| Formula | Symmetry | Case | Theory | Remark | Highest Γ-point phonon frequency [cm-1] | experiment |
|---|---|---|---|---|---|---|
| Rh2O3(II)-type indium oxide | - | +3% biaxial strain parallel to (010) | PBE0-1/3 | without LO-TO splitting | 605 | unstrained In2O3 (cubic bixbyite, Ia-3): highest zone-centre phonon 636.2 cm⁻¹ (single crystal, 10 K, Raman spectroscopy) |
| Br<sub>3</sub>CaIK<sub>2</sub> | Cm, #8 | uniaxial [010] strain of +2% | r2SCAN | without LO-TO splitting | 200 | - |
| Ga<sub>2</sub>In<sub>2</sub>SSe<sub>3</sub> | Pm, #6 | -1% biaxial strain parallel to (001) | r2SCAN+D3(BJ) | without LO-TO splitting | 309 | - |
| GeSi<sub>5</sub>Sn<sub>2</sub> | P3m1, #156 | - | r2SCAN | without LO-TO splitting | 459 | - |
| LuPd4In | F-43m | - | HSE06 | without LO-TO splitting | 293 | - |
| scandium yttrium nitride ScYN<sub>2</sub> | Pmmn, #59 | - | PBEsol | without LO-TO splitting | 576 | - |
| HgGa7 | Fm-3m | - | HSE12 | without LO-TO splitting | 144 | - |
| InAlBP$_{3}$ | P3m1, #156 | on the lattice of InAlBAs3 | HSE06 | without LO-TO splitting | 666 | - |
| ScAg<sub>4</sub>Al intermetallic | F-43m, #216 | - | PBEsol | without LO-TO splitting | 294 | - |
| tetragonal ZnRh$_{2}$B$_{2}$ | I4/mmm, #139 | - | PBEsol | without LO-TO splitting | 688 | - |
| Ge<sub>7</sub>Si | P-4m2, #115 | uniaxial [110] strain of -3% | r2SCAN | without LO-TO splitting | 405 | - |
| AsPdSb | Pmn2<sub>1</sub>, #31 | -0.8% biaxial strain parallel to (001) | SevenNet-0 (machine-learned potential) | doubtful: it relaxed to a cell whose proportions differ from the given one's by over 8%; without LO-TO splitting | 189 | - |